Calculated properties

Within HSE06, double perovskite Nd2MgTiO6 (remark: 4f levels left out) is found to have a calculated least direct gap of 5.12 eV. Within HSE06, Cu2Si2S5 (space group C2, No. 5) is found to have a calculated least direct gap of 3.37 eV. When CdAl2S4 (I-4) is measured, the band gap is 4.2 eV (tetragonal, approximate). defect chalcopyrite CdAl2S4 was studied in PBEsol, where its calculated least direct gap equals 2.87 eV. K2TaSbO6 (space group Fm-3m, No. 225) was studied in HSE06, where its calculated least direct gap equals 4.45 eV. Experiment gives Y3Ga5O12 (Ia-3d) an optical gap of 5.93 eV (8 K, host exciton peak). Within HSE06, yttrium gallium oxide (Y3Ga5O12) (space group Ia-3d, No. 230) is found to have a calculated least direct gap of 5.35 eV. barium calcium telluride (BaCa4Te5) (space group R-3m, No. 166) was studied in HSE06, where its calculated least direct gap equals 3.01 eV. SrSO4 (space group I-42m) was studied in r²SCAN, where its calculated least direct gap equals 7.06 eV. In the lab, MgCl2 (R-3m) shows a band gap of 7.5 eV (estimated from Cl K X-ray emission and absorption spectra) and a density of 2.33 g/cm³ (298 K). magnesium chloride (MgCl2) (space group R-3m, No. 166) was studied in HSE06+D3, where its calculated least direct gap equals 7.06 eV and its density equals 2.45 g/cm³.